Simulation summary

compound; symmetry; system; theory; remark; atomic volume [Å3/atom]; lab value
M'-YTaO4; P2/c; -2.4% biaxial strain in the (001) plane; PET-OMat-S (machine-learned potential); -; 12; unstrained YTaO4 (P2/c): volume = 12.21 Å³/atom (diffraction)
ordered WSe0.25S1.75; R3m, no. 160; biaxially strained by -0.5% in the (0001) plane; GFN1-xTB (tight binding); -; 17; -
HgZn3Te4; P3m1; +3% biaxial strain in the (11-20) plane; PBEsol; -; 31; -
ordered MgS0.8Se0.2; R3m, no. 160; -; PBE; -; 24; -
BiSb3Se3Te3; R3m, no. 160; -1.6% [100] uniaxial strain; PET-MAD-S 1.6+D3(BJ) (machine-learned potential); -; 30; -
Pt3PdGeSi3; Pm, no. 6; biaxially strained by +3% in the (100) plane; vdW-DF2; -; 18; -
ordered Ba0.5Ca0.5NbO3; P4/mmm, no. 123; P = 10 GPa; r2SCAN; -; 13; -
Ag3Bi2SbSe6; P-3m1, no. 164; -; r2SCAN; -; 24; -
LaSc2LuO6; R32, no. 155; -; PBE; -; 13; -
Sn2GeS3; P-3m1, no. 164; -; MACE-MPA-0 (machine-learned potential); -; 23; -
hexagonal lanthanum oxysulfide; -; -; r2SCAN; -; 20; volume = 19.70 Å³/atom (diffraction)
ordered Hf0.25Zr0.75S2; Pm, no. 6; -; PBEsol; -; 20; -
Ga3Al3AsP5; P1, no. 1; -; GFN1-xTB (tight binding); -; 22; -
MnAu; Pm-3m, no. 221; -; PET-OMat-S (machine-learned potential); not the ground state; 17; -
BiVS4; P-6m2, no. 187; -; PBE+D3(BJ); -; 20; -
AlB5As6; Amm2, no. 38; -; rev-vdW-DF2; -; 19; -